Within DFT (PBEsol), Hf2La4Ca2ON (I4/mmm) is found to have a volume of 24.3 Å³/atom.

Within HSE06 hybrid DFT, intermetallic Ta4V3 (P6/mmm) is found to have a volume of 16.1 Å³/atom.

Within DFT (PBEsol), ZrFe4Au (F-43m) (-1.5% biaxial strain in the (001) plane) is found to have a volume of 13.0 Å³/atom.

Li2PtO3 (C2/m) (+0.75% uniaxial strain along [100]) was studied in PET-OMAD-S (machine-learned potential), where its volume equals 9.3 Å³/atom.

Ra2MgCaSe4 (radium magnesium calcium selenide) (P2/m) was studied in r2SCAN meta-GGA, where its volume equals 31.0 Å³/atom.

YRu2B2 (I4/mmm) was studied in DFT (PBEsol), where its volume equals 14.3 Å³/atom.

zinc-blende CdS (F-43m) was studied in rVV10, where its volume equals 26.2 Å³/atom. When CdS (F-43m) is measured, the volume is 24.81 Å³/atom (diffraction).

Within PBEsol+D3, TlNa2KBr2Cl2 (P2/m) is found to have a volume of 27.9 Å³/atom.

Within r2SCAN meta-GGA, BeZn3Te4 (beryllium zinc telluride) (P-43m) (+1.5% isotropic strain within the (001) plane) is found to have a volume of 27.4 Å³/atom.

Within r2SCAN meta-GGA, SnCoCl4F2 (P-1) is found to have a volume of 20.8 Å³/atom.

Within r2SCAN+D3(BJ), GaP (P42/mnm) is found to have a volume of 21.4 Å³/atom. When GaP (F-43m) is measured, the volume is 20.24 Å³/atom (diffraction).

Within OFR2, intermetallic ErCu4Zn (F-43m) is found to have a volume of 14.2 Å³/atom.

Sr3Cu2O5 (strontium copper oxide) (Immm) was studied in HISS, where its volume equals 13.8 Å³/atom.

Within DFT-LDA, Ge3Pb3C2 (R3m) is found to have a volume of 20.0 Å³/atom.

Within DFT (PBEsol), La2IrCuC (lanthanum iridium copper carbide) (P4/mmm) is found to have a volume of 21.1 Å³/atom.

Within r2SCAN+D3(BJ)-ATM, YInO3 (yttrium indium oxide) (Pnma) (+1.5% isotropic strain within the (001) plane) is found to have a volume of 13.0 Å³/atom. When unstrained YInO3 (P63cm) is measured, the volume is 13.86 Å³/atom (diffraction).